First-principles data

At the sX-LDA level, C4H4I2ZnN2 (Imma) shows a calculated smallest direct gap of 2.586 eV and a hole mass (harmonic mean over directions) of 0.699 m_e. According to vdW-DF3-opt1, the tungsten molybdenum oxide W3MoO12 (I4mm) (remark: doubtful) has a hole mass (harmonic mean over directions) of 1.646 m_e. At the r2SCAN level, the mercury zinc sulfide Hg3Zn2S5 (I-4m2) (+1% uniaxial strain along [001], other dimensions held) shows a mean electron mass of 0.08 electron masses. At the rev-vdW-DF2 level, RbNaMgCdBi2 (Pmm2) (remark: doubtful: it includes the strain energy of another functional's geometry) shows an energy of formation of -0.37 eV per atom. According to HISS, PdAg4Zn4 intermetallic (I4/mmm) has a calculated band gap of 0.00 eV. According to B1WC, 1T-HfSe2 has a calculated smallest direct gap of 2.292 eV. Experiment gives HfSe2 (P-3m1) a smallest direct gap of 2.02 eV (1T, reflectivity). At the HSE06 level, the potassium strontium phosphide KSrP (P4/nmm) shows a density of 2.424 g/cm³, a mean distance to the nearest neighbour of 3.077 Å, a lattice constant a of 5.348 Å, a lattice constant c of 7.554 Å and a mean distance from the P site to its 5 nearest neighbours of 3.060 Å. At the PBEsol level, V3Al intermetallic (P4/mmm) shows a bulk modulus of 167 GPa. According to HSE06, the vanadium zirconium sulfide V4ZrS10 (P-3m1) (remark: doubtful: it includes the strain energy of another functional's geometry) has an energy of formation of -1.07 eV per atom. At the PET-OMat-S (machine-learned potential) level, the titanium niobium nitride TiNbN (P4/nmm) (remark: without LO-TO splitting) shows a top optical phonon of 602 cm⁻¹. According to PET-OMat-S (machine-learned potential), Cd4S3Te (C2/m) has a bulk modulus of 56 GPa. At the r2SCAN level, pyrochlore Sc2Si2O7 (Fd-3m) (+6.75% shear strain between [001] and [110]) shows a mean distance to the nearest neighbour of 1.825 Å, a shortest distance from O to its first shell of neighbours of 1.723 Å and a longest distance from O to its first shell of neighbours of 2.034 Å. At the GW (G0W0 from r2SCAN) level, the magnesium tin cadmium selenide Mg2SnCdSe4 (C2/m) shows a calculated smallest direct gap of 2.307 eV. According to PBEsol, Co5Pd3 (R3m) (at 5 GPa) has a net moment of 1.21 μB per atom. At the WC level, FeNbGe2 (Pmmn) (spins up-down-up-down) shows a net moment of 0.00 μB per atom. According to r2SCAN, Hf2SSe3 (P3m1) (-2% biaxial strain in the (0001) plane) has a calculated band gap of 0.46 eV. When unstrained Hf2SSe3 (alloy, P-3m1) is measured, the band gap is 1.35 eV (300 K, optical absorption edge).